WMo [P4/mmm], on the lattice of WRu / RPBE (remark: without LO-TO splitting) / maximum zone-center phonon frequency (no LO-TO splitting) 246 cm⁻¹
CrN [I4/mmm], under biaxial strain of -3% in the (001) plane / PBEsol (remark: doubtful) / energy relative to the unstrained structure 37.16 meV/atom
Bi2FeAlO6 [C2/m], P = 2 GPa / AM05 / DOS near EF (about ±0.2 eV) 0.303 states/eV per atom / degree of spin polarisation around EF -59.01 %
Ge [Cmcm] / LDA (remark: without LO-TO splitting) / maximum zone-center phonon frequency (no LO-TO splitting) 309 cm⁻¹ [experimental value: Ge (diamond, Fd-3m): highest zone-centre phonon 300.7 cm⁻¹ (single crystal, 298 K, Raman scattering)]
Fe5Co2MnNi2 [P4/mmm], P = 6 GPa / PBE / a 2.864 Å / length of lattice vector c 13.58 Å / ρ 8.491 g/cc / average distance from each atom to its closest neighbor 2.430 Å / average distance from the Mn site to its 14 nearest neighbors 2.605 Å
tetragonal PbTiO3 [P4mm], +2.4% [110] uniaxial strain / PBEsol / energy relative to the unstrained structure 4.131 meV/atom
Fe3Ni [Fm-3m] / PBEsol / atomic volume 11.1 A^3/atom
Ba2SrCaTi4O12 [I4/mmm], under biaxial strain of -3% in the (110) plane / PBEsol / atomic volume 11.6 A^3/atom
ordered In0.5Ga1.5O3 [Cm] / HSE06@PBE / calculated band gap 2.89 eV [experimental value: In0.5Ga1.5O3 (alloy, monoclinic beta-Ga2O3 type (dominant), C2/m): band gap 4.55 eV (film)]
zinc-blende ZrC [F-43m] / r²SCAN / Voigt–Reuss–Hill shear modulus 41.17 GPa / VRH Young's modulus 113.3 GPa / ΔE relative to the B1 phase 606.7 meV/atom [experimental value: ZrC (B1, Fm-3m): Young's modulus 400 GPa; ZrC (Fm-3m): shear modulus 172 GPa (single crystal, 298 K, carbon-deficient, C/Zr 0.89-0.94)]
BaPbZr2O6 [Pmm2], under biaxial strain of -1.5% in the (100) plane / PBEsol / longest O bond length in the first coordination shell 2.142 Å / perpendicular strain ε⊥ along the (100) normal 0.941 %
Ni2AgSn [Fm-3m], under biaxial strain of +3.6% in the (110) plane / LDA / DOS near EF (about ±0.2 eV) 0.588 states/eV per atom / mean Fermi velocity ⟨vF⟩ 5.909 10⁵ m/s
Li2AuZnCd4 [R3m] / PET-OMAD-S (machine-learned potential) / softest optical mode frequency at q = 0 (negative if unstable) 39.75 cm⁻¹
Co2SiO4 [Fd-3m], +2% uniaxial strain along [001] / PBE / ρ 5.099 g/cc / average distance from each atom to its closest neighbor 1.787 Å / shortest Co–neighbor distance in the first coordination shell 2.090 Å / longest Co bond length in the first coordination shell 2.142 Å / mean transverse normal strain -0.602 % [experimental value: unstrained Co2SiO4 (γ (spinel), Fd-3m): density 5.173 g/cm³ (296 K, X-ray diffraction)]
InAlO3 [R-3c] / PBE / harmonic average of the effective mass of holes over crystal directions 1.804 m_e
ordered InAs0.5Sb0.5 [P-4m2], under biaxial strain of -0.75% in the (100) plane / LDA / atomic volume 30.3 A^3/atom
LuPdGe [P6_3mc] / PBE / ΔEf -0.87 eV/atom
ordered Hg0.375Zn0.625O [Pm] / PBEsol (remark: doubtful: it includes the strain energy of another functional's geometry) / ΔEf -0.98 eV/atom
Zr2TiN3 [P2_1/m] / PBEsol / ΔEf -1.93 eV/atom
In2Ga3AlSb6 [P3m1] / PBE / atomic volume 32.2 A^3/atom
ordered Cd0.5Hg0.5I2 [P-4m2] / LDA / compression modulus 17 GPa
CuAu-ordered GaAlN2 [P-4m2], -1.5% biaxial strain in the (110) plane / PBEsol / softest optical mode frequency at q = 0 (negative if unstable) 254.0 cm⁻¹ / mean electronic dielectric constant ε∞ 5.149 / mean long-wavelength refractive index 2.269 [experimental value: Al0.5Ga0.5N (alloy, P63mc): electronic permittivity 4.4 (film, in the basal plane, infrared ellipsometry)]
BiSb3Te6 [R3m], +4.5% biaxial strain in the (010) plane / PBE+D3(BJ) / atomic volume 34.1 A^3/atom
MgZnSiO4 [I2_12_12_1] / rigid-ion Morse (force field) / softest optical mode frequency at q = 0 (negative if unstable) 100.5 cm⁻¹
ordered In0.125Ga0.875N [Cmm2] / rev-vdW-DF2 / ρ 6.231 g/cc / average distance from each atom to its closest neighbor 1.926 Å / a 6.745 Å / unit-cell edge length b 9.688 Å / length of lattice vector c 5.831 Å / average distance from the Ga site to its 3 nearest neighbors 1.926 Å
Lu2YN3 [Immm] / PBE / atomic volume 13.9 A^3/atom
InGaAlN3 [Cm] / MACE-MPA-0 (machine-learned potential) / ΔEf -0.63 eV/atom
Ti5Ga4 [P63/mcm], +2% uniaxial strain along [0001] / MACE-MPA-0 (machine-learned potential) / energy relative to the unstrained structure 3.662 meV/atom / uniaxial stress σ (positive in tension) 3.614 GPa
LiTaO3 [R-3c], +2% axial strain along [0001] at fixed cross-section / HSE06@PBE (remark: doubtful: the step to a band edge, which was taken from another method's bands, may not hold here) / calculated minimum direct energy gap 5.196 eV [experimental value: unstrained LiTaO3 (R3c): smallest direct gap 4.9 eV (298 K)]
ordered Sn0.2Si0.3Ge0.5 [R3m], +1.5% [0001] uniaxial strain / PBE / atomic volume 25.3 A^3/atom
BrF3 [Cmc2_1], +1% [001] uniaxial strain / rev-vdW-DF2 / atomic volume 15.7 A^3/atom [experimental value: unstrained BrF3 (Cmc21): volume 16.07 Å³/atom (diffraction)]
HfO2 [Pa-3], P = 3 GPa / PBEsol / atomic volume 11.1 A^3/atom [experimental value: HfO2 (P21/c) at ambient pressure: volume 11.53 Å³/atom (diffraction)]